| crystal | symmetry | system | method | remark | result | measured |
|---|---|---|---|---|---|---|
| In3Ag5O4 | C2/m | - | HSE06 | - | calculated band gap 0.00 eV | - |
| NbAu | P4/nmm, #129 | - | MACE-MPA-0 (machine-learned potential) | without LO-TO splitting | highest zone-center phonon frequency 202 cm-1 | - |
| CdZnSe2 | P-4m2, #115 | - | GW (G0W0@PBE) | - | calculated smallest direct gap 1.580 eV | CdZnSe2 (alloy, F-43m): band gap 2.1 eV (experimental value quoted from Adachi's 2009 compilation) |
| TiNbNi2Si4 | P2/m, #10 | - | MACE-MPA-0 (machine-learned potential) | without LO-TO splitting | highest zone-center phonon frequency 385 cm-1 | - |
| Ga3Al2N5 | R3m, #160 | - | r²SCAN | - | volume 11.0 Å³/atom | - |
| LaYO3 | P3m1, #156 | at 20 GPa | GW (G0W0@PBE) | - | calculated band gap 5.61 eV | - |
| Ge4Si5C3 | P3m1, #156 | at 6 GPa | GGA-PBE | doubtful | density of states within about 0.4 eV of the Fermi level 0.147 states/eV per atom | - |
| WO2 | P63/mmc, #194 | - | HSE06@PBE | - | calculated band gap 1.84 eV | - |
| InScN2 | P3m1, #156 | at 9 GPa | GGA-PBEsol | - | calculated smallest direct gap 0.899 eV | - |
| Pb3Ti2SnO9 | Pm | +2.25% biaxial strain in the (001) plane | r²SCAN | - | hole mass (harmonic mean over directions) 0.657 m_e; energy relative to the unstrained cell 8.963 meV/atom; mean in-plane stress, positive in tension 4.877 GPa | - |
| Hf2TiSe6 | R-3, #148 | - | LDA | doubtful | density of states within about 0.2 eV of the Fermi level 0.166 states/eV per atom | - |
| zinc-blende GaAs | F-43m | - | MACE-MPA-0+D3(BJ) (machine-learned potential) | without LO-TO splitting | highest zone-center phonon frequency 259 cm-1 | highest zone-centre phonon 267.5 cm⁻¹ (zone-centre TO phonon) |
| FeTeS | Pmn21 | +4.5% shear strain between [001] and [100] | GGA-PBEsol | - | energy relative to the unstrained cell 7.476 meV/atom; shear stress 3.207 GPa | - |
| KLaIrO4 | I4mm, #107 | - | WC | doubtful: it includes the strain energy of another functional's geometry | formation energy -1.89 eV/atom | - |
| AuIn4 | Ccce, #68 | - | GGA-PBEsol | - | lowest optical phonon at the zone centre (negative if imaginary) 29.62 cm⁻¹ | - |
| Sr2Ni7F18 | P-1, #2 | - | r²SCAN | - | net magnetic moment 0.07 μB/atom | - |
| TaNbN2 | Pmm2 | - | RPBE | - | volume 11.2 Å³/atom | - |
| InScO3 | R-3c | - | GGA-PBE | - | volume 12.7 Å³/atom | - |
| body-centered cubic Mo | - | - | GGA-PBEsol | - | density of states within about 0.2 eV of the Fermi level 0.622 states/eV per atom; mean Fermi velocity 8.042 10⁵ m/s; shear modulus (Hill average) 128.7 GPa; Young's modulus (Hill average) 334.7 GPa; elastic constant C11 497.1 GPa; elastic constant C12 171.3 GPa | shear modulus 122 GPa (298 K), Young's modulus 325 GPa (bcc), C11 460 GPa (bcc), C12 176 GPa (bcc, single crystal, 298 K) |
| xenotime-type ScPO4 | - | biaxially strained by +1% in the (001) plane | GGA-PBE | - | static dielectric constant 12.4 | - |
| skutterudite IrAs3 | - | - | GGA-PBEsol | - | calculated band gap 0.16 eV | - |
| ScTaB4 | Pmmm, #47 | - | GGA-PBE | - | longest distance from B to its first shell of neighbours 1.811 Å | - |
| InLiO | P4/mmm, #123 | - | MS2 | doubtful: it includes the strain energy of another functional's geometry | formation energy -1.12 eV/atom | - |
| TaNb3O8 | C2/m, #12 | - | MACE-MPA-0 (machine-learned potential) | - | formation energy -2.65 eV/atom | - |
| LuScTa2O8 | Cm, #8 | -2% strain applied along the [100] axis | r²SCAN | - | mean electron effective mass 0.96 m_e | - |
| LaYPt4Ga4 | P4mm | - | GGA-PBEsol | - | volume 18.5 Å³/atom | - |
| wurtzite SiC | - | -0.5% strain applied along the [0001] axis | rSCAN | - | mean electron effective mass 0.35 m_e | unstrained SiC (α, wurtzite, P63mc): electron mass 0.6 m_e |
| wurtzite ZnO | P63mc | +3% uniaxial strain along [0001] | GW (G0W0@PBE) | - | calculated band gap 1.91 eV | unstrained ZnO (P63mc): band gap 3.2 eV (300 K) |
| A15 Nb3Sb | - | -1% strain applied along the [110] axis | PET-MAD-S 1.6 (machine-learned potential) | - | energy relative to the unstrained cell 1.169 meV/atom; uniaxial stress, positive in tension -2.045 GPa | - |
| Ge2N2O | Cmc21, #36 | -1% strain applied along the [001] axis | r²SCAN | - | mean electron effective mass 0.32 m_e | - |
| rhombohedral B4C | - | - | LDA | - | calculated band gap 1.46 eV | band gap 2.1 eV (rhombohedral, 298 K, listed as direct) |
| TaRuCoAl | P4mm | at 6 GPa | GGA-PBEsol | - | lowest optical phonon at the zone centre (negative if imaginary) 150.0 cm⁻¹ | - |